DFT results

B4 Mo4 Rh1 [C2/m] by DFT (r2SCAN) → mean atomic volume 10.8 Å³/atom
BaIn2BiSb [Pm] by r2SCAN+rVV10 → magnetization M 0.00 μ_B/atom
Bi4 Ga1 Y1 Zn3 [P2_1/c] by r2SCAN+rVV10 → magnetization M 0.00 μ_B/atom
ordered InSb0.75As0.25 [P-43m] by HSE06+D3 → K_HSE06 54 GPa, G_HSE06 25 GPa, Young's modulus E from the HSE06 hybrid functional 66 GPa, K/G 2.14, smallest directional shear modulus 16.7 GPa
Be1 C1 N2 [Cc] by AFQMC on cohesion (against r2SCAN) → ΔE_coh (AFQMC − DFT) -0.10 eV per atom
Ga1 N5 Si3 [P2_1] by DFT (r2SCAN) → E_form -1.00 eV per atom
Co3MoTeO8 [P21212] by r2SCAN+U+rVV10 → ρ_calc 5.49 g/cm3, formation energy ΔE_cp relative to the most competing phases 77 meV/atom
Ti2InC2 [I4/mmm] by DFT (r2SCAN) → E_form -0.48 eV per atom
FeO3 [Im-3] by DFT (r2SCAN) → magnetization M 0.00 μ_B/atom
barium manganite [P-6m2] by DFT (r2SCAN) → largest atom-resolved magnetic moment 2.43 Bohr magnetons, magnetization 0.00 T, ferromagnetic stabilization energy relative to the lowest competing magnetic order -101 meV per magnetic atom; vs experiment: BaMnO3 (P63/mmc): ordered moment = 1.31 μB (for Mn, 1.7 K, neutron powder diffraction)
LaRhCuZn [Pmma] by r2SCAN+rVV10 → E_form -0.40 eV per atom
anatase iridium dioxide [I4_1/amd] by DFT (r2SCAN) → largest atom-resolved magnetic moment 0.08 Bohr magnetons, magnetization 0.06 T, magnitude of the spin polarisation P at the Fermi energy 21 %